Simulation summary

Task: estimate the DFT-PBEsol result for CsHgMoS4 (F-43m).
Answer: near-Fermi-level density of states (DOS, window half-width ≈ 0.2 eV) 0.595 states/eV per atom

Q: What does DFT (LDA) give for Ta2NbSi6 (C222) (+1.2% uniaxial strain along [010])?
A: The near-Fermi-level density of states (DOS, window half-width ≈ 0.2 eV) is 0.344 states/eV per atom.

Task: estimate the DFT-PBE result for VAg3 (Pm-3m) (uniaxial [111] strain of -0.5%).
Answer: near-Fermi-level density of states (DOS, window half-width ≈ 0.2 eV) 0.687 states/eV per atom, avg. Fermi velocity v_F 3.348 10⁵ m/s, spin polarization near the Fermi level 38.07 %, maximum local spin moment 2.761 μ_B, strain energy 0.152 meV/atom and applied uniaxial stress (σ > 0 for tension) -0.593 GPa

Q: What does PBE+SOC give for WC-type NbN (P-6m2) (+3% uniaxial strain along [1-100])?
A: The near-Fermi-level density of states (DOS, window half-width ≈ 0.2 eV) is 0.116 states/eV per atom.

Task: estimate the DFT-PBEsol result for TaSiC2 (P6_3mc) (+3.6% biaxial strain parallel to (0001)).
Answer: near-Fermi-level density of states (DOS, window half-width ≈ 0.2 eV) 0.337 states/eV per atom and average of the two in-plane principal stresses (tension taken as positive) 13.06 GPa

Q: What does WC give for tetragonal WSi2?
A: The near-Fermi-level density of states (DOS, window half-width ≈ 0.2 eV) is 0.083 states/eV per atom.

Q: What does DFT (LDA) give for GeMoCSn (R3m)?
A: The near-Fermi-level density of states (DOS, window half-width ≈ 0.2 eV) is 0.793 states/eV per atom and the avg. Fermi velocity v_F is 4.097 10⁵ m/s.

Q: What does DFT-PBE give for TaMoCo3Ni3 (Pm) (-1.5% biaxial strain in the (001) plane)?
A: The near-Fermi-level density of states (DOS, window half-width ≈ 0.2 eV) is 0.664 states/eV per atom, the strain energy is 7.794 meV/atom and the average of the two in-plane principal stresses (tension taken as positive) is -7.066 GPa.

Task: estimate the RPBE result for Ta2MoVC4 (C2/m) (+2% biaxial strain parallel to (001)).
Answer: near-Fermi-level density of states (DOS, window half-width ≈ 0.2 eV) 0.421 states/eV per atom

Task: estimate the DFT (LDA) result for Pt2Se3Te (P3m1).
Answer: near-Fermi-level density of states (DOS, window half-width ≈ 0.2 eV) 0.523 states/eV per atom

Task: estimate the r2SCAN+rVV10 result for SbVS4 (P-6m2) (lattice fixed to that of SbNbS4).
Answer: near-Fermi-level density of states (DOS, window half-width ≈ 0.2 eV) 0.450 states/eV per atom, spin polarization near the Fermi level 29.00 % and maximum local spin moment 1.348 μ_B

Q: What does LDA+SOC give for Lu2Zr3Al3 (Amm2)?
A: The near-Fermi-level density of states (DOS, window half-width ≈ 0.2 eV) is 0.838 states/eV per atom.

Task: estimate the RPBE result for NbCrSe2 (P-6m2) (-1% biaxial strain parallel to (10-10)) (remark: not the ground state).
Answer: near-Fermi-level density of states (DOS, window half-width ≈ 0.2 eV) 0.364 states/eV per atom, avg. Fermi velocity v_F 3.651 10⁵ m/s, spin polarization near the Fermi level 35.75 % and maximum local spin moment 3.662 μ_B

Task: estimate the DFT-PBE result for HfVWC2 (R3m).
Answer: near-Fermi-level density of states (DOS, window half-width ≈ 0.2 eV) 0.319 states/eV per atom

Q: What does PBE+D3(BJ) give for Li3Ag (Fm-3m) (+1.6% biaxial strain parallel to (001))?
A: The near-Fermi-level density of states (DOS, window half-width ≈ 0.2 eV) is 0.363 states/eV per atom, the avg. Fermi velocity v_F is 7.630 10⁵ m/s, the strain energy is 0.440 meV/atom and the average of the two in-plane principal stresses (tension taken as positive) is 0.183 GPa.

Task: estimate the TPSS result for beta-Ti.
Answer: near-Fermi-level density of states (DOS, window half-width ≈ 0.2 eV) 2.147 states/eV per atom and avg. Fermi velocity v_F 3.126 10⁵ m/s

Q: What does DFT-r2SCAN give for TiAl (P4/nmm) (uniaxial [110] strain of +1%)?
A: The near-Fermi-level density of states (DOS, window half-width ≈ 0.2 eV) is 0.865 states/eV per atom and the applied uniaxial stress (σ > 0 for tension) is 0.826 GPa.

Task: estimate the DFT (LDA) result for WZrN2 (P6_3/mmc).
Answer: near-Fermi-level density of states (DOS, window half-width ≈ 0.2 eV) 0.478 states/eV per atom

Task: estimate the DFT-PBEsol result for MnNiSb (F-43m) (lattice fixed to that of MnPtSb).
Answer: near-Fermi-level density of states (DOS, window half-width ≈ 0.2 eV) 0.389 states/eV per atom, avg. Fermi velocity v_F 5.948 10⁵ m/s, spin polarization near the Fermi level 49.01 % and maximum local spin moment 3.806 μ_B
In the lab, unstrained MnNiSb (F-43m) shows an ordered moment of 3.85 μB (for Mn, XMCD sum rules).

Task: estimate the DFT-PBEsol result for MoAg (P-6m2) (lattice fixed to that of CoAg).
Answer: near-Fermi-level density of states (DOS, window half-width ≈ 0.2 eV) 0.654 states/eV per atom and avg. Fermi velocity v_F 6.286 10⁵ m/s

Q: What does DFT-PBEsol give for NiCu (P-6m2) (lattice fixed to that of NiPt) (remark: doubtful)?
A: The near-Fermi-level density of states (DOS, window half-width ≈ 0.2 eV) is 1.104 states/eV per atom, the spin polarization near the Fermi level is -33.85 % and the ω_p ∥ c is 3.680 eV.

Task: estimate the DFT-PBEsol result for MnFe6Pt2Pd (P4mm) (uniaxial [001] strain of +1%, laterally clamped).
Answer: near-Fermi-level density of states (DOS, window half-width ≈ 0.2 eV) 0.895 states/eV per atom, spin polarization near the Fermi level -16.21 %, maximum local spin moment 2.902 μ_B, strain energy 1.044 meV/atom and applied uniaxial stress (σ > 0 for tension) 2.734 GPa

Task: estimate the optB88-vdW result for TaN (P6_3/mmc) (-4.5% biaxial strain parallel to (0001)).
Answer: near-Fermi-level density of states (DOS, window half-width ≈ 0.2 eV) 0.185 states/eV per atom, avg. Fermi velocity v_F 6.076 10⁵ m/s, strain energy 114.1 meV/atom and average of the two in-plane principal stresses (tension taken as positive) -41.51 GPa

Q: What does DFT-PBEsol give for In2AgSn (P4/mmm) (on the lattice of In2CuSn)?
A: The near-Fermi-level density of states (DOS, window half-width ≈ 0.2 eV) is 0.385 states/eV per atom and the avg. Fermi velocity v_F is 8.347 10⁵ m/s.